First-principles data

PBE predicts that ordered Sc₀.₅In₀.₂₅Al₀.₂₅N (C2/m, #12) (+2.4% uniaxial deformation along [100], cell otherwise fixed) (remark: doubtful: the k-points may have missed a band edge, or a crossing of bands) has a hole conductivity effective mass (directional harmonic mean) of 0.635 m₀. PBEsol predicts that AlGaO₃ (R3m, #160) has a Voigt–Reuss–Hill shear modulus of 102.2 GPa, a VRH Young's modulus of 264.6 GPa, an elastic constant C11 of 362.1 GPa, an elastic constant C12 of 207.3 GPa and an elastic constant C13 of 107.7 GPa. PBE gives Al₂ScN₃ (Cm, #8) (+2.4% [100] uniaxial strain) a maximum first-shell Sc–neighbour separation r_max of 2.151 Å and an average strain perpendicular to the loading direction of -0.686 %. RPBE+D3+SOC gives a sheet of SnSSe (remark: doubtful) a CBM depth below vacuum of 5.2 eV. r2SCAN gives PtMnK₄F₁₂ (R3̄m, #166) (remark: doubtful: it includes the strain energy of another functional's geometry) a ΔEf of -2.7 eV per atom. PBE gives ordered InAs₀.₂₅P₀.₂₅Sb₀.₅ (Pm, #6) a ΔEf of -0.2 eV per atom. PBE gives a sheet of Mg2SnSe6O (remark: doubtful) a CBM depth below vacuum of 4.5 eV. PET-MAD-S 1.6 (machine-learned potential) gives ZrGeSiO6 (P2) (at 5 GPa) a mean atomic volume of 17 Å3/atom. revTPSS predicts that FeMn (Pm3̄m, #221) has a magnetic moment of 1.6 μ_B/atom. PET-MAD-S 1.6 (machine-learned potential) predicts that ordered Hg₀.₅Zn₀.₅Se (P3m1, #156) (at 1 GPa) has a mean atomic volume of 26 Å3/atom. PBE+D3(BJ) gives HfSSe (P3m1, #156) (at 1 GPa) a mean atomic volume of 22 Å3/atom. PBE predicts that zinc-blende Si₀.₅Sn₀.₅ has a relative energy vs. the Cm polymorph of 20.25 meV atom⁻¹. HSE06@PBE predicts that SnSi2O6 (C2/c) (+0.5% biaxial strain in the (100) plane) has a calculated direct band gap of 5.196 eV. PBEsol predicts that Cu6Al5 (C2/c) (+2% biaxial strain in the (001) plane) has an a-axis lattice constant of 10.71 Å, a b lattice parameter of 6.834 Å, a unit-cell parameter c of 8.873 Å, a theoretical density of 5.394 g/cm^3, a mean nearest-neighbour distance of 2.452 Å and a shortest Cu nearest-neighbour distance of 2.431 Å. r2SCAN gives niobium monohydride (I4/mmm, #139) (under biaxial strain of +0.75% in the (001) plane) (remark: without LO-TO splitting) a highest Γ-point phonon frequency of 1751 cm-1. PW91 predicts that GaTlSeTe (Fmmm, #69) has an effective mass of electrons of 0.53 m₀. LDA gives β-brass (CuZn) (Pm3̄m, #221) a mean atomic volume of 12 Å3/atom. In experiments on it, the volume is 12.77 Å³/atom (diffraction). RPBE gives ordered In₀.₅Al₀.₅P (P6̄m2, #187) a bulk modulus B of 60 GPa. MACE-MPA-0 (machine-learned potential) predicts that Ni₇Pt₅Fe₄ (P4̄m2, #115) (sheared by +1.5% between the [100] and [001] axes) has a strain energy of 1.087 meV atom⁻¹ and a tangential stress of 1.801 GPa. PBEsol gives Sr₃O₂Te (P3̄m1, #164) a mean atomic volume of 22 Å3/atom. B3PW91 predicts that 1T-HfSe2 (P-3m1) (+1.6% biaxial strain in the (0001) plane, other dimensions held) has a calculated energy band gap of 1.5 eV. In experiments on unstrained HfSe2 (1T octahedral layered, P-3m1), the band gap is 1.13 eV. SevenNet-l3i5 (machine-learned potential) gives ordered Ge₀.₅Si₀.₅O₂ (P2₁/c, #14) a mean atomic volume of 9 Å3/atom. PET-OMAD-S (machine-learned potential) predicts that rhombohedral bismuth (R3̄m, #166) has a maximum phonon frequency at Γ (simulation cell) of 91.37 cm-1. PET-OMAD-S+D3(BJ) (machine-learned potential) gives HfF2I2 (Cmmm) a mean atomic volume of 29 Å3/atom.